strained cells' stresses (r2SCAN+rVV10) run on Nb2Te9 [P-1], temperature: 300, bands: hse06, carriers: holes, doping: 19 finished: longitudinal modulus M passed to AMSET = 32 GPa
HSE06 run on Bi₃Ca₅O [I4/mcm] finished: formation energy from the elements = -1.44 eV per atom
r2SCAN+rVV10 run on ZrAsTe [Immm], temperature: 600 (remark: without scattering by electrons; metallic, and in good metals electrons carry most of the heat; the lattice part leaves out scattering by electrons, so may be too high) finished: lattice thermal conductivity along the most conductive direction at 600 K (BTE, r2SCAN) = 7.38 W/(m·K), directionally averaged lattice thermal conductivity κl at 600 K for a monoisotopic composition (Peierls–Boltzmann equation, r2SCAN) = 5.16 W/(m·K), lattice thermal conductivity κa at 600 K from r2SCAN BTE calculations = 7.38 W/(m·K), κL along b at 600 K (r2SCAN, phonon BTE) = 3.58 W/(m·K), r2SCAN BTE lattice thermal conductivity along c at 600 K = 4.27 W/(m·K)
r2SCAN run on HfMnLiSe₄ [Imma] finished: bulk elastic modulus = 47 GPa
r2SCAN run on Al₂Ag₂Te₃S [C2] finished: volume per atom = 28.0 Å³ per atom
Boltzmann equation in r2SCAN+rVV10 run on SnGa₄Sb₂Te [I-42m] finished: fraction of the phonon thermal conductivity carried by interband tunneling at 300 K (r2SCAN BTE) = 1.04 %, lattice thermal conductivity anisotropy ratio κ_max/κ_min at 300 K (BTE, r2SCAN) = 1.12, minimum over directions of the lattice thermal conductivity κl at 300 K from r2SCAN Boltzmann transport = 13.32 W/(m·K), ⟨Γ/ω⟩ (phonon BTE, r2SCAN, 300 K) = 0.74 %, r²SCAN+rVV10 κl,avg at T = 300 K = 14.38 W/(m·K)
Boltzmann equation in PET-OMat, on a structure that the potential relaxed and DFT didn't run on CaV2(AsO4)2F2 [C2], temperature: 300 finished: mode-averaged relative phonon linewidth ⟨Γ/ω⟩ (MLFF + BTE, 300 K) = 3.04 %, relative coherence contribution to the lattice thermal conductivity at 300 K (BTE, machine-learned potential) = 20.20 %, proportion of heat-carrying phonon scattering due to 4-phonon interactions at 300 K (Peierls-Boltzmann equation, machine-learning force field) = 12.9 %, phonon MFP at 50% of cumulative κL at 300 K from the Boltzmann transport equation with an MLIP = 9.0 nm
r2SCAN run on Ga₃Nb₂Hf₃ [P6₃/mcm] finished: Ep,mid/Ep,max of the three principal plasma energies = 0.71, solar absorptivity of a planar surface = 45 %, T_vis (daylight, 200 nm thick film) = 0.00 %, Q_LSP (−ε′/ε″) at 555 nm = 0.00, R at 555 nm = 55 %, polarised reflectance contrast ΔR at 555 nm = 3 points
AMSET (on r2SCAN's bands) run on PaRbO₃ [Pm-3m] finished: photodiode electron mobility μn = 2.2 cm2/V·s, mobility μp of holes in the photodiode material = 58.4 cm2/V·s
r2SCAN run on orthorhombic calcium hafnium oxide [Pnma], (0 0 1) slab finished: valence band maximum below the vacuum level = 6.14 eV
PBEsol, with the gap widened to HSE06's run on Al₅As₃Se₃ [Cm], carriers: both finished: ion-clamped dielectric constant (Eg increased to the HSE06 value) = 6.7, static dielectric constant with the band gap corrected to the HSE06 value = 9.4
Boltzmann equation in r2SCAN+U run on V₂Ti₃O₉ [C2/c] finished: relative contribution of phonon coherences to the lattice thermal conductivity at 300 K (BTE, r2SCAN+U) = 14.56 %, mean phonon Γ/ω at 300 K (r2SCAN+U BTE) = 2.43 %
LDA run on CuAu-type BiLi finished: modulus of rigidity = 12 GPa, Young's modulus of elasticity = 33 GPa
r2SCAN+rVV10 run on SnGa₂MgAs₄ [I-42m], (1 1 0) slab finished: surface energy per unit area = 0.78 J/m^2
r2SCAN, harmonic run on SnIn₂ZnO₆ [R3] finished: highest lattice vibrational frequency from the r2SCAN meta-GGA = 653 cm-1, minimum r2SCAN phonon frequency at cell-doubling zone-boundary points (negative if imaginary) = 83 cm-1, ω_upper/ω_lower of the lowest phonon gap (r2SCAN, 1 if none) = 1.04, one-dimensional root-mean-square displacement of indium at 0 K from r2SCAN = 0.0327 Å, mean vibration frequency of indium atoms with the r²SCAN meta-GGA = 174 cm-1, mean force constant of In (r2SCAN) = 266 N/m
r2SCAN run on Gd₄NaS₅ [R-3m] finished: mass per unit volume = 6.05 g/cm^3, formation energy ΔEcp relative to the most competing phases = 10 meV/atom, cohesive energy per atom = 5.39 eV per atom, D(EF) = 0.35 per eV per atom
r2SCAN run on lithium borocarbide [P6₃/mmc] finished: volume per atom = 7.6 Å³ per atom
HSE06 run on pyrochlore yttrium dititanate finished: high-frequency dielectric constant = 4.85, lowest optical phonon frequency at Γ = 33 cm-1, maximum phonon frequency ω_max at Γ (with NAC) = 801 cm-1
r2SCAN run on AgCdInPo3 [Cm] finished: mass per unit volume = 7.05 g/cm^3, formation energy ΔEcp relative to the most competing phases = 24 meV/atom, cohesive energy per atom = 2.39 eV per atom, D(EF) = 0.01 per eV per atom
r2SCAN run on BaSeF [C2/m] finished: bulk elastic modulus = 44 GPa
r2SCAN+U run on MnCa₂SbO₆ [C2/m] finished: modulus of rigidity = 73 GPa, Young's modulus of elasticity = 188 GPa
r2SCAN run on magnesium ferrite [Fd-3m] finished: modulus of rigidity = 69 GPa, Young's modulus of elasticity = 183 GPa; vs experimental value: MgFe2O4 (alloy, Fd-3m): shear modulus 80.1 GPa (ultrasonics at 300 MPa)
r2SCAN run on Sn₂PdNi [Pmc2₁] finished: formation energy from the elements = -0.31 eV per atom
r2SCAN+rVV10 run on ZnLa₃O [Imma] finished: net magnetic moment μ = 0.00 μB/atom
HSE06, on the structure from r2SCAN+U, of the electrons alone, at long wavelengths run on V₂HfO₆ [C2/m] finished: index of refraction calculated with HSE06 = 2.022, HSE06 birefringence = 0.134
r2SCAN run on SrTi2O5 [Cmcm] finished: modulus of rigidity = 56 GPa, Young's modulus of elasticity = 148 GPa
r2SCAN run on BeMgSi₂P₄ [I-4] finished: lattice thermal conductivity κa at 300 K from r2SCAN BTE calculations = 35.90 W/(m·K), κL along b at 300 K (r2SCAN, phonon BTE) = 35.90 W/(m·K), r2SCAN BTE lattice thermal conductivity along c at 300 K = 36.99 W/(m·K), phonon MFP at 50% of cumulative κL at 300 K from the Boltzmann transport equation with r2SCAN = 203.9 nm, directionally averaged lattice thermal conductivity κl at 300 K for a monoisotopic composition (Peierls–Boltzmann equation, r2SCAN) = 37.26 W/(m·K), 4ph scattering rate Γ_4ph normalised by the total rate for heat-carrying modes at 300 K (BTE with r2SCAN force constants) = 6.1 %
r2SCAN+rVV10, from the optical spectrum run on Fe5Sn [P-3m1] finished: free-carrier plasma energy = 5.43 eV
r2SCAN+rVV10 run on AuCu₂Y₄Sb₈ [I-42m] finished: bulk elastic modulus = 76 GPa
r2SCAN+D4 run on Sc₂GeCl₂ [R-3m] finished: modulus of rigidity = 17 GPa, Young's modulus of elasticity = 43 GPa
HSE06 run on TaZrO₄ [P2₁/c] finished: formation energy from the elements = -3.05 eV per atom
perturbation theory (r2SCAN+U) run on majindeite (Mo₃Mg₂O₈) finished: clamped-ion permittivity ε∞ used for AMSET transport calculations = 5.5